Within r2SCAN, MoWTa$_{2}$P$_{4}$ (P3m1) is found to have an electronic density of states near the Fermi level (within about 0.2 eV) of 0.408 states/eV per atom.
Mn2NiCo (C2/m) (at 7.5 GPa) was studied in PBEsol, where its V/N equals 10 Å^3/atom.
Within PET-OMAD-S (machine-learned potential), CoB (Pnma) (uniaxially strained by +2% along [100]) is found to have a V/N of 8 Å^3/atom. Measurements on unstrained CoB (Pnma) find a volume of 7.86 Å³/atom (diffraction).
A 2D sheet of MoSe$_{2}$ (under an in-plane biaxial strain of +3%) was studied in Stillinger-Weber (force field), where its frequency of the lowest Γ-point optical mode (negative values denote imaginary frequencies) equals 166.4 cm⁻¹.
NiPtRu$_{2}$Ge$_{4}$ (Pm) was studied in PBEsol, where its electronic density of states near the Fermi level (within about 0.4 eV) equals 0.432 states/eV per atom.
CdHgSTe (R3m) was studied in PBE, where its E$_{f}$ equals -0.3 eV atom⁻¹.
Within PBEsol, Ge$_{3}$ZrO$_{8}$ (I$\bar{4}$2m) is found to have a mass density of 6.027 g/cm^3, a mean nearest-neighbour (NN) spacing of 1.834 angstrom, a lattice parameter along the a axis of 4.704 angstrom, a unit-cell edge length c of 10.89 angstrom and a mean distance between the germanium site and the 4 closest atoms of 1.829 angstrom.
SnGeSiSe$_{6}$ (P2) ((100) biaxial strain, ε$_{∥}$ = +1.6%, ε$_{⊥}$ = 0) was studied in HSE06@PBE, where its calculated E$_{g}$ (direct) equals 0.988 eV.
Within PET-OMat-S (machine-learned potential), SnC8Si (Cm) is found to have an E$_{f}$ of 0.7 eV atom⁻¹.
Sr2RuNbO6 (P4/mmm) was studied in PBEsol, where its E$_{f}$ equals -2.5 eV atom⁻¹.
ZrHf$_{3}$O$_{8}$ (Amm2) was studied in PBE, where its V/N equals 11 Å^3/atom.
Within SCAN, L10 PtCo (P4/mmm) is found to have a calculated energy gap of 0.0 eV. When PtCo (phase not stated) is measured, the band gap is 0 eV (metallic, no gap).
Mg2Zr3O8 (P63mc) was studied in RPBE (remark: doubtful: it includes the strain energy of another functional's geometry), where its E$_{f}$ equals -3.0 eV atom⁻¹.
Li$_{2}$H$_{2}$AsCl (Pmm2) was studied in PET-OMat-S (machine-learned potential), where its E$_{f}$ equals -0.7 eV atom⁻¹.
A sheet of Ge2PtS3Se3 (+0.5% biaxial strain in its plane) was studied in HSE06@PBE, where its calculated energy gap equals 1.2 eV.
Ge$_{2}$Sn$_{9}$C (P3m1) was studied in PBEsol, where its electronic density of states near the Fermi level (within about 0.4 eV) equals 0.274 states/eV per atom.
tetrataenite (FeNi) (+1% (001) biaxial strain) was studied in r2SCAN, where its total magnetic moment per atom equals 1.7 μB per atom. Experimentally, unstrained Fe0.5Ni0.5 (alloy, Fm-3m) has a saturation moment per atom of 1.65 μB (magnetisation).
Within r2SCAN+rVV10, Ti4Co5Pt (P4/mmm) is found to have an electronic density of states near the Fermi level (within about 0.2 eV) of 0.936 states/eV per atom.
TaPb$_{2}$FeSe$_{6}$ (Fm$\bar{3}$m) was studied in LDA+U, where its total magnetic moment per atom equals 0.5 μB per atom.
Within PBEsol, NaGeNO (Pca2$_{1}$) (applied [001]–[010] shear of +3%) is found to have an energy relative to the unstrained structure of 1.548 meV/atom and a σ$_{shear}$ of 1.252 GPa.
NiIrMnNb (Pmm2) was studied in MACE-MPA-0 (machine-learned potential), where its E$_{f}$ equals -0.3 eV atom⁻¹.
BaSb$_{2}$O$_{6}$ (P$\bar{3}$1m) was studied in PBEsol, where its frequency of the lowest Γ-point optical mode (negative values denote imaginary frequencies) equals 90.95 cm⁻¹, its one-third of the trace of the high-frequency dielectric tensor equals 3.488, its static refractive index n(0) averaged over directions equals 1.867 and its linear birefringence (e-ray index minus o-ray index) equals -0.145.
RuPtAg₂Al₈ (#5) (on the lattice of RuPtCu2Al8) was studied in PBE, where its electronic density of states near the Fermi level (within about 0.4 eV) equals 0.426 states/eV per atom.
ZnCd$_{3}$S$_{3}$Se (P3m1) was studied in Stillinger-Weber (force field), where its V/N equals 24 Å^3/atom.